{"formula": "GeTiO3", "sg": "Pm-3m, No. 221", "xc": "PBE", "volume [Å³/atom]": 11.7}
{"formula": "stishovite (SiO2)", "xc": "SevenNet-0 (machine-learned potential)", "volume [Å³/atom]": 8.0, "experiment": "volume 7.75 Å³/atom (diffraction)"}
{"formula": "LiMgP", "sg": "P4/nmm", "xc": "PW91", "calculated smallest direct gap [eV]": 1.797}
{"formula": "Na2CoGeO4", "sg": "Pmn2_1, No. 31", "case": "AFM stacking of FM (001) layers", "xc": "WC", "remark": "doubtful: it includes the strain energy of another functional's geometry", "energy relative to the ferromagnetic start [meV per Co atom]": 2.68}
{"formula": "Zn2V3CoO8", "sg": "Cmc2_1, No. 36", "xc": "PBE+U", "net magnetic moment [μB/atom]": 0.14}
{"formula": "AlIn5P6", "sg": "Cm, No. 8", "xc": "HSE06@PBE", "calculated band gap [eV]": 1.49}
{"formula": "La2Ag4TlCd", "sg": "P4/mmm, No. 123", "case": "under +3.6% shear between [001] and [110]", "xc": "r2SCAN", "mean distance to the nearest neighbour [Å]": 3.053, "shortest distance from Ag to its first shell of neighbours [Å]": 3.016, "longest distance from Ag to its first shell of neighbours [Å]": 3.756}
{"formula": "Mg2GaIn3O8", "sg": "R-3m", "xc": "MACE-MPA-0 (machine-learned potential)", "elastic constant C44 [GPa]": 53.10, "Poisson's ratio (Hill average)": 0.307, "longitudinal speed of sound in a polycrystal [km/s]": 6.122, "transverse speed of sound in a polycrystal [km/s]": 3.231, "elastic Debye temperature [K]": 462.5}
{"formula": "SnHgSeTe", "sg": "R3m, No. 160", "xc": "PET-OMAD-S (machine-learned potential)", "shear modulus (Hill average) [GPa]": 12.67, "Young's modulus (Hill average) [GPa]": 35.30, "elastic constant C11 [GPa]": 74.53, "elastic constant C12 [GPa]": 43.56, "elastic constant C13 [GPa]": 48.93, "elastic constant C33 [GPa]": 65.47}
{"formula": "Ti2SiGeO8", "sg": "Immm, No. 71", "case": "+0.5% equibiaxial strain in (001)", "xc": "r2SCAN", "longest distance from Ge to its first shell of neighbours [Å]": 1.911, "strain normal to the (001) plane [%]": -0.115}
{"formula": "Ca2BiNbO6", "sg": "Amm2", "xc": "r²SCAN+rVV10", "volume [Å³/atom]": 20.6}
{"formula": "hexagonal LaCl3", "xc": "HSE06@PBE", "calculated band gap [eV]": 6.73, "experiment": "band gap 7.0 eV"}
{"formula": "Sr2Ag2AsPb", "sg": "P-6m2, No. 187", "xc": "PET-MAD-S 1.6 (machine-learned potential)", "shear modulus (Hill average) [GPa]": 23.31, "Young's modulus (Hill average) [GPa]": 59.54, "elastic constant C11 [GPa]": 94.06, "elastic constant C12 [GPa]": 50.60, "elastic constant C13 [GPa]": 22.79, "elastic constant C33 [GPa]": 51.50}
{"formula": "MoSeTe", "sg": "P-3m1", "case": "-2.4% biaxial strain in the (0001) plane", "xc": "PET-OMAD-S+D3(BJ) (machine-learned potential)", "remark": "without LO-TO splitting", "highest zone-center phonon frequency [cm-1]": 334}
{"formula": "KYPt2As2", "sg": "Pmm2", "xc": "PBE", "density of states within about 0.2 eV of the Fermi level [states/eV per atom]": 0.483}
{"formula": "WSe2", "sg": "Pa-3, No. 205", "xc": "r2SCAN", "remark": "doubtful: it includes the strain energy of another functional's geometry", "energy relative to the trigonal prismatic (2H) structure [meV/atom]": 688.9}